Calculated properties

## VSSe, two-dimensional (2D) nanosheet, lattice fixed to that of MoSSe
HSE06 results
highest spin magnetic moment among all atomic sites: 1.215 μB

## CrSBr in Pmmn, -0.8% uniaxial strain along [001]
rev-vdW-DF2 results
highest spin magnetic moment among all atomic sites: 2.885 μB
E$_{strain}$: 0.166 meV per atom
uniaxial stress (tension positive): -0.177 GPa
measured: unstrained CrSBr (orthorhombic FeOCl-type, Pmmn): ordered moment 3.09 μB (for Cr, 1.8 K, neutron powder diffraction)